Calculated properties

formula  symmetry  case  theory  remark  result  lab value
Sc<sub>4</sub>InB<sub>2</sub>S  #187  -  LAK  -  density of states within about 0.2 eV of the Fermi level 0.608 states/eV per atom  -
ZrTi<sub>2</sub>CuGa<sub>2</sub>  #139  -  DFT-PBEsol  -  lowest optical phonon at the zone centre (negative if imaginary) 89.91 cm⁻¹  -
VSe<sub>2</sub>  #186  lattice fixed to that of VS<sub>2</sub>  HSE06+D3(BJ)  -  theoretical band gap 0.00 eV  -
RuPt<sub>3</sub>Cu<sub>2</sub>Al<sub>6</sub>  #107  -  TM  -  theoretical band gap 0.00 eV  -
BiPO4  Cmcm  -  QSGW  -  theoretical band gap 6.52 eV  BiPO4 (phase not stated): band gap 3.7 eV
Ir<sub>2</sub>Ga<sub>3</sub>  #164  -  vdW-DF-C09  -  density of states within about 0.2 eV of the Fermi level 0.543 states/eV per atom  -
Zr2NiPb  P21/m  on the lattice of Zr2NiGe  DFT-r2SCAN  without LO-TO splitting  highest zone-center phonon 261 cm-1  -
CuSn  P21/m  -  DFT-PBEsol  -  formation energy -0.01 eV/atom  -
SrF<sub>2</sub>  #189  lattice fixed to that of BaF<sub>2</sub>  DFT-r2SCAN  -  lowest optical phonon at the zone centre (negative if imaginary) -73.14 cm⁻¹; mean electronic relative permittivity 2.178; long-wavelength refractive index (mean over directions) 1.476; birefringence (extraordinary less ordinary index) -0.016  unstrained SrF2 (Fm-3m): refractive index 1.442 (at 589 nm, 298 K); unstrained SrF2 (fluorite, Fm-3m): electronic permittivity 2.07 (80 K)
NaGeAs  #156  -  r2SCAN+D3(BJ)  -  formation energy -0.35 eV/atom  -
BaF<sub>2</sub>  #194  -  RPA@r2SCAN  -  energy relative to the fluorite structure 98.33 meV/atom  -
K<sub>3</sub>SbSe<sub>3</sub>  #160  -  DFT (LDA)  -  theoretical band gap 1.77 eV  -
Mg<sub>2</sub>Zn<sub>2</sub>S<sub>3</sub>Te  #65  -  DFT-HSE06  -  lowest optical phonon at the zone centre (negative if imaginary) -118.3 cm⁻¹  -
Ga5PAs3Sb  R3m  +2.25% uniaxial strain along [11-20]  HISS  -  theoretical band gap 0.77 eV  -
Cr<sub>2</sub>InGaO<sub>6</sub>  #6  -  N12-SX  -  largest spin moment on one atom 2.794 μB  -
Mg<sub>2</sub>BeS<sub>3</sub>  #9  +4.5% shear, axes [010] and [001]  DFT-HSE06  -  theoretical band gap 4.31 eV  -
Cu2CdGeS2Se2  Fmm2  -  r2SCAN+rVV10  -  electron effective mass 0.09 m_e  -
Ba<sub>8</sub>SbP<sub>3</sub>  #38  -  DFT-PBEsol  -  formation energy -0.82 eV/atom  -
TaVC2  Pmmn  -  DFT (LDA)  -  formation energy -0.57 eV/atom  -
RuCu  #99  -  DFT-HSE06  -  density of states within about 0.2 eV of the Fermi level 0.615 states/eV per atom  -
CuSnPTe  R3m  on the lattice of CuSnAsTe  DFT-r2SCAN  -  mean distance to the nearest neighbour 2.438 Å; mean distance from the P site to its first shell of neighbours 2.248 Å  -
ScHf<sub>2</sub>N<sub>2</sub>  #71  -  DFT-HSE06  -  density of states within about 0.2 eV of the Fermi level 0.373 states/eV per atom  -
CuAuZnPbSe<sub>4</sub>  #82  -  DFT-r2SCAN  -  density 6.960 g/cm³; mean distance to the nearest neighbour 2.474 Å; lattice constant a 5.900 Å; lattice constant c 11.64 Å; mean distance from the Pb site to its 4 nearest neighbours 2.754 Å  -
BiSb<sub>3</sub>Se<sub>6</sub>  #31  -  rVV10  -  formation energy -0.27 eV/atom  -
Ag<sub>2</sub>Al<sub>2</sub>SeS<sub>3</sub>  #5  -  DFT-r2SCAN  -  volume 22.0 Å³/atom  -
TiNBr  #166  under uniaxial strain of -3% in the [11-20] direction, other dimensions fixed  optB88-vdW  -  energy relative to the unstrained cell 8.067 meV/atom; uniaxial stress, positive in tension -5.455 GPa  -
NaBeAs  #129  -  SCAN  -  volume 17.2 Å³/atom  NaBeAs (P63/mmc): volume 18.85 Å³/atom (diffraction)
Rh<sub>3</sub>In<sub>2</sub>S<sub>2</sub> shandite  -  -  DFT-r2SCAN  -  resistivity at 300 K 60.2 μΩ cm  -
Mg<sub>2</sub>AgAlSe<sub>4</sub>  #121  +0.8% (001) biaxial strain  DFT-r2SCAN  -  lattice constant a 6.044 Å; lattice constant c 11.20 Å; density 4.054 g/cm³; mean distance to the nearest neighbour 2.477 Å; shortest distance from Al to its first shell of neighbours 2.395 Å; longest distance from Al to its first shell of neighbours 2.395 Å  -
CuNiSn<sub>4</sub>  #123  -  DFT-r2SCAN  -  density 7.829 g/cm³; mean distance to the nearest neighbour 2.726 Å; lattice constant a 4.463 Å; lattice constant c 6.358 Å; mean distance from the Cu site to its 8 nearest neighbours 2.761 Å  -
Na<sub>2</sub>YAgI<sub>6</sub>  #146  -  MACE-MPA-0 (machine-learned potential)  -  volume 41.3 Å³/atom  -
WRh<sub>2</sub>Al<sub>3</sub>  #123  -  DFT-PBEsol  -  bulk modulus 208 GPa  -